First-principles data

Formula  Symmetry  Method  Remark  Static dielectric constant κ  measured
monoclinic ZrAsPS$_6$  No. 6  r2SCAN  -  9.8  -
Al2MgO4 spinel  Fd-3m  PBE  -  8.5  static permittivity 8.2 (spinel, ceramic, at 1 MHz)
La2TaNbO8  P2  PBEsol  -  17.5  -
cubic Sr$_2$OsH$_6$  No. 225  PW91  -  10.6  -
cubic BeTe  No. 216  PBEsol  -  8.5  -
rhombohedral CaB$_2$SnO$_6$  No. 148  PBEsol  -  9.1  -
tetragonal SrCa$_2$F$_6$  No. 139  PBEsol  -  7.8  -
ZnAl2O4 spinel  Fd-3m  PBE  -  9.3  static permittivity 8.5 (microwave dielectric measurement)
monoclinic MgCdZn$_2$O$_4$  No. 6  PBE  doubtful  10.3  -
orthorhombic Al$_2$PAs  No. 26  PBE  -  11.0  -
cubic MgZn$_3$Se$_4$  No. 215  PBEsol  -  9.5  -
scheelite-type LuVO$_4$  No. 88  PBE  -  17.3  -